Computed values

PBEsol gives VWIr₄ (space group P2/c, monoclinic) (2 + 2 superlattice) an average volume per atom of 14 Å^3/atom.
HSEsol predicts that SrCaAg₂AsP (space group P3m1, trigonal) (1 + 1 superlattice) has an average volume per atom of 22 Å^3/atom.
PET-OMat-S (machine-learned potential) gives Cs₂Cd₂PSb (space group P4mm, tetragonal) an average volume per atom of 35 Å^3/atom.
PBEsol gives Mn₂Fe₄SiGe (space group P4/mmm, tetragonal) (2 + 2 superlattice) an average volume per atom of 11 Å^3/atom.
PBEsol gives Cs₂CeI₅Br (space group Cm, monoclinic) an average volume per atom of 44 Å^3/atom.
PET-OMAD-S (machine-learned potential) gives Ta₅V₅Cu₂ (space group Pmmm, orthorhombic) (1 + 1 superlattice) an average volume per atom of 15 Å^3/atom.
In the lab, RuO2 (P42/mnm) shows a volume of 10.45 Å³/atom (diffraction). SCAN gives RuO2 (space group P42/mnm) an average volume per atom of 10 Å^3/atom.
PBEsol gives OsRuAl₄ (space group P2₁/c, monoclinic) (2 + 2 superlattice) an average volume per atom of 14 Å^3/atom.
PET-OMAD-S (machine-learned potential) predicts that Ag₈InSbBi₂ (space group P4̄m2, tetragonal) (2 + 2 superlattice) has an average volume per atom of 20 Å^3/atom.
r2SCAN predicts that MoSi2-type Cr₂Al has an average volume per atom of 12 Å^3/atom.
Measurements on WB4 (P63/mmc) find a volume of 7.42 Å³/atom (diffraction). PET-OMat-S (machine-learned potential) gives tungsten tetraboride (space group Immm, orthorhombic) an average volume per atom of 9 Å^3/atom.
SevenNet-0 (machine-learned potential) gives Y4O (space group C2/c) an average volume per atom of 30 Å^3/atom.
MACE-MPA-0 (machine-learned potential) gives IrPtSi2 (space group Pmc21) (3 + 3 superlattice) an average volume per atom of 15 Å^3/atom.
PBEsol gives CoNiCu₂ (space group Imm2, orthorhombic) an average volume per atom of 11 Å^3/atom.
HSE06 predicts that Mo₃Cd (space group Pm3̄n, cubic) has an average volume per atom of 16 Å^3/atom.
r2SCAN gives Ti₆ZnSn (space group P4/mmm, tetragonal) (2 + 2 superlattice) an average volume per atom of 17 Å^3/atom.
PET-OMAD-S (machine-learned potential) gives Zr₄Pt₄SiGe₃ (space group Pm, monoclinic) an average volume per atom of 17 Å^3/atom.
SevenNet-0 (machine-learned potential) gives Ca2Eu2As2O (space group I4/mmm) (1 + 1 superlattice) an average volume per atom of 24 Å^3/atom.
Experiment gives TaPd3 (I4/mmm) a volume of 15.01 Å³/atom (diffraction). r2SCAN predicts that TaPd3 (space group Pmmn) has an average volume per atom of 15 Å^3/atom.
r2SCAN predicts that MgCdZn₂Se₄ (space group Pmm2, orthorhombic) has an average volume per atom of 25 Å^3/atom.
PBEsol gives MgCdZnHgSe₄ (space group Pmm2, orthorhombic) (1 + 1 superlattice) an average volume per atom of 26 Å^3/atom.
When CeAgGe (P63mc) is measured, the volume is 22.98 Å³/atom (diffraction). PET-OMat-S (machine-learned potential) predicts that CeAgGe (space group P6₃mc, hexagonal) has an average volume per atom of 23 Å^3/atom.
PBEsol gives PbSi₅ (space group P2₁/m, monoclinic) an average volume per atom of 23 Å^3/atom.
MACE-MPA-0 (machine-learned potential) predicts that SrPbH₂O₂ClBr (space group P3m1, trigonal) (2 + 2 superlattice) has an average volume per atom of 20 Å^3/atom.
Experiment gives TiIr3 (Pm-3m) a volume of 14.21 Å³/atom (diffraction). MACE-MPA-0 (machine-learned potential) predicts that L12 TiIr₃ has an average volume per atom of 15 Å^3/atom.
r2SCAN predicts that AgAu (space group Pm3̄m, cubic) (1 + 1 superlattice) has an average volume per atom of 18 Å^3/atom.
PBEsol predicts that CoNiCuAl₃ (space group Pmmm, orthorhombic) (1 + 1 superlattice) has an average volume per atom of 12 Å^3/atom.
Experimentally, ReSTe (F-43m) has a volume of 21.11 Å³/atom (296 K, diffraction). r2SCAN gives ReSTe (space group F4̄3m, cubic) an average volume per atom of 22 Å^3/atom.
SevenNet-0 (machine-learned potential) predicts that NbTaGa (space group P6₃/mmc, hexagonal) has an average volume per atom of 17 Å^3/atom.
PBEsol predicts that Zr₆Al₂BC (space group R3̄m, rhombohedral) (2 + 2 superlattice) has an average volume per atom of 19 Å^3/atom.
r2SCAN gives MgZnS₂ (space group P3m1, trigonal) (3 + 3 superlattice) an average volume per atom of 21 Å^3/atom.
Experiment gives Ba3SnO (Pm-3m) a volume of 32.34 Å³/atom (diffraction). LDA predicts that cubic antiperovskite Ba₃SnO has an average volume per atom of 30 Å^3/atom.